Calculated properties

bixbyite In2O3 (Ia-3) (+3% biaxial strain in the (111) plane, other dimensions held) was studied in GGA-PBEsol (remark: doubtful), where its one-third of the trace of the high-frequency dielectric tensor equals 5.267 and its long-wavelength index of refraction (isotropic average) equals 2.295. In the lab, unstrained In2O3 (Ia-3) shows an electronic permittivity of 4.5 and a refractive index of 1.95 (at 1250 nm).
KNa₂TlBr₃Cl (Pm) was studied in GGA-PBEsol, where its one-third of the trace of the high-frequency dielectric tensor equals 3.285 and its long-wavelength index of refraction (isotropic average) equals 1.812.
Within r²SCAN, KGaSe₂ (I4̄2d) is found to have a one-third of the trace of the high-frequency dielectric tensor of 4.937, a long-wavelength index of refraction (isotropic average) of 2.222 and a birefringence Δn (n_e − n_o) of -0.079.
Within EV93, Li₂InAlSe₂S₂ (C2) is found to have a one-third of the trace of the high-frequency dielectric tensor of 4.605 and a long-wavelength index of refraction (isotropic average) of 2.146.
SnGeO₄ (I4₁md) was studied in r²SCAN, where its one-third of the trace of the high-frequency dielectric tensor equals 4.135 and its long-wavelength index of refraction (isotropic average) equals 2.033.
Rb₃LuBr₅Cl (P1) was studied in r2SCAN+D4, where its one-third of the trace of the high-frequency dielectric tensor equals 2.592 and its long-wavelength index of refraction (isotropic average) equals 1.610.
KRbLi₂I₄ (Amm2) was studied in GGA-PBEsol, where its one-third of the trace of the high-frequency dielectric tensor equals 3.198 and its long-wavelength index of refraction (isotropic average) equals 1.788.
Within r²SCAN, zinc-blende beryllium selenide is found to have a one-third of the trace of the high-frequency dielectric tensor of 5.570, a long-wavelength index of refraction (isotropic average) of 2.360 and a birefringence Δn (n_e − n_o) of 0.000. In the lab, it shows an electronic permittivity of 6.1.
Ba₃SiSe₃SO (Cm) was studied in r²SCAN, where its one-third of the trace of the high-frequency dielectric tensor equals 4.580 and its long-wavelength index of refraction (isotropic average) equals 2.140.
Ga₃AlP₂As₂ (Fmm2) (+3.6% shear strain between [010] and [001]) was studied in r2SCAN+D3(BJ)-ATM, where its one-third of the trace of the high-frequency dielectric tensor equals 9.635 and its long-wavelength index of refraction (isotropic average) equals 3.104.
Within LDA, MgCd3Se2S2 (Cmm2) (remark: doubtful) is found to have a one-third of the trace of the high-frequency dielectric tensor of 6.355 and a long-wavelength index of refraction (isotropic average) of 2.521.
Within r2SCAN+D4, LaBiO₂S (P2₁/m) is found to have a one-third of the trace of the high-frequency dielectric tensor of 5.923 and a long-wavelength index of refraction (isotropic average) of 2.434.